DFT-PBEsol gives NaGeSb in #186 a mean atomic volume of 27.4 Å³ per atom.
DFT-PBEsol predicts that La₂CF₂ in #164 has a mean atomic volume of 17.7 Å³ per atom.
Experimentally, unstrained Al2O3 (R-3c) has a volume of 8.47 Å³/atom (diffraction). DFT-PBEsol gives aluminum(III) oxide (Al₂O₃) in #160 ((10-10) plane strained biaxially by +2.4%) a mean atomic volume of 9.4 Å³ per atom.
MACE-MPA-0 (machine-learned potential) predicts that Hf₃TiCN₃ in #47 has a mean atomic volume of 11.3 Å³ per atom.
DFT-r2SCAN gives BaPt₂Cd in #166 a mean atomic volume of 25.9 Å³ per atom.
PET-OMat-S+D3(BJ) (machine-learned potential) predicts that Sn₂PtS₄Se₂ in #12 ((100) plane strained biaxially by -0.5%) has a mean atomic volume of 21.9 Å³ per atom.
AM05 gives InScAl3N5 in R3m (+2.4% uniaxial strain along [0001]) a mean atomic volume of 12.4 Å³ per atom.
AM05 predicts that Mg2TiGa in P4/mmm has a mean atomic volume of 17.6 Å³ per atom.
Measurements on TaNi3 (Pmmn) find a volume of 12.34 Å³/atom (diffraction). DFT-PBEsol predicts that TaNi₃ in #69 has a mean atomic volume of 11.9 Å³ per atom.
DFT-r2SCAN gives VTa₄ in #166 a mean atomic volume of 17.2 Å³ per atom.
In the lab, GaN (P63mc) shows a volume of 11.52 Å³/atom (diffraction). DFT-r2SCAN predicts that rock salt gallium mononitride in #225 has a mean atomic volume of 9.4 Å³ per atom.
PET-MAD-S 1.6 (machine-learned potential) gives Ga2Al2N3As in Pm a mean atomic volume of 13.2 Å³ per atom.
BEEF-vdW predicts that ZrPt₂S₂Se₄ in #8 has a mean atomic volume of 24.5 Å³ per atom.
TM gives W₃Ga in #223 a mean atomic volume of 15.3 Å³ per atom.
AM05 predicts that Ba₅Sb₂OSe in #123 has a mean atomic volume of 36.6 Å³ per atom.
DFT-r2SCAN gives Ga₃AlAsSb₃ in #25 ((100) plane strained biaxially by -1.2%) a mean atomic volume of 26.8 Å³ per atom.
DFT-r2SCAN gives In₅GaAs₂P₄ in #5 a mean atomic volume of 25.6 Å³ per atom.
vdW-DF3-opt2 predicts that Si₃C in #115 ((001) plane strained biaxially by +0.8%) has a mean atomic volume of 15.0 Å³ per atom.
SG4 predicts that Mo₂H in #141 has a mean atomic volume of 11.0 Å³ per atom.
DFT-r2SCAN gives Si₅CGe₄ in #160 (uniaxial strain ε = -1% along [0001]) a mean atomic volume of 19.0 Å³ per atom.
DFT-PBEsol gives ZrRhPtIn in I-4m2 a mean atomic volume of 16.9 Å³ per atom.
rigid-ion Morse (force field) predicts that Ca₃Ti₂O₇ in #139 has a mean atomic volume of 12.0 Å³ per atom.
DFT-r2SCAN gives RbKZn2F6 in Fm-3m a mean atomic volume of 13.6 Å³ per atom.
DFT-HSE06 gives CdPdAu₆ in #139 a mean atomic volume of 17.5 Å³ per atom.
In experiments on unstrained AlN (P63mc), the volume is 10.43 Å³/atom (diffraction). DFT-PBEsol predicts that wurtzite AlN in P63mc (-1.5% biaxial strain in the (11-20) plane) has a mean atomic volume of 10.3 Å³ per atom.
PET-OMAD-S (machine-learned potential) gives HgPb₃S₄ in #215 a mean atomic volume of 32.2 Å³ per atom.
DFT-HSE06 predicts that TiRh5 in Cmmm (+1% uniaxial strain along [001]) has a mean atomic volume of 13.8 Å³ per atom.
SevenNet-l3i5 (machine-learned potential) predicts that Ge₂Sn₄Se₅Te in #156 ((11-20) plane strained biaxially by -1%) has a mean atomic volume of 27.3 Å³ per atom.
GAM predicts that V2Sn in I4/mmm (-1% biaxial strain in the (100) plane) has a mean atomic volume of 15.6 Å³ per atom.
DFT-r2SCAN gives GaAl₅N₅P in #156 ((0001) plane strained biaxially by +3%) a mean atomic volume of 12.2 Å³ per atom.
DFT-PBEsol predicts that V2W3CN4 in P3m1 has a mean atomic volume of 9.5 Å³ per atom.
optB88-vdW predicts that ordered W₀.₂₅Mo₀.₇₅N in #164 has a mean atomic volume of 10.2 Å³ per atom.